3C-BaRuO3, 4 GPa by PBEsol (remark: doubtful) -> net magnetic moment μ 0.21 Bohr magnetons per atom [experiment: BaRuO3 (3C cubic perovskite, Pm-3m) at ambient pressure: saturation moment per atom = 0.16 μB]
MoVS4 in P-6m2 by LAK -> DOS within ~0.2 eV of EF 0.118 states/eV per atom, spin polarization near the Fermi level -53.71 %, max. atomic spin moment ms 0.987 μB
Pb5Ge3Si2 in Cm, #8 by PBE -> atomic volume 32.1 Å³/atom
zinc-blende GaN in F-43m, +1% biaxial strain in the (110) plane by GFN1-xTB (tight binding) -> elastic strain energy 1.597 meV atom⁻¹, avg. in-plane stress (+ = tension) 1.947 GPa
Li16TaNbP8O in R3, #146, +1.5% (0001) biaxial strain, out-of-plane dimension fixed by PBEsol -> average nearest-neighbor distance ⟨dNN⟩ 2.353 Å, smallest first-neighbour distance of niobium 2.360 Å, longest Nb bond length in the first coordination shell 2.374 Å
AsNbSe4, atomically thin sheet by r2SCAN (remark: doubtful: it includes the strain energy of another functional's geometry) -> ΔHf -0.34 eV atom⁻¹
HfTiIr2Si4 in Pm, +2% biaxial strain in the (001) plane, other dimensions held by PBEsol -> DOS within ~0.2 eV of EF 0.559 states/eV per atom, elastic strain energy 14.50 meV atom⁻¹, avg. in-plane stress (+ = tension) 7.583 GPa
Cd2AsI in R3m, #160 by PET-OMat-S+D3(BJ) (machine-learned potential) -> bulk modulus B0 26 GPa